Calculated properties

formula & symmetry & case & experiment & theory & result \\
\hline
PSeV & Immm & +0.75% (001) biaxial strain & - & PBEsol+DMFT & maximum dynamically screened moment of a d shell in the paramagnetic state 0.428 μB; maximum short-time (τ = 0) d-shell moment 1.865 μB; quasiparticle mass enhancement 1.398 \\
molybdenum dioxide & Pa$\bar{3}$ & - & MoO2 (P21/c): volume = 10.83 Å³/atom (diffraction) & SevenNet-l3i5 (machine-learned potential) & atomic volume 11.2 Å³/atom \\
C$_4$H$_{12}$Pb & Pnma & - & - & rVV10 & computed band gap E$_g$ 3.74 eV \\
PSeSn & Pnna & -2% (001) biaxial strain & - & N12-SX & computed band gap E$_g$ 2.14 eV \\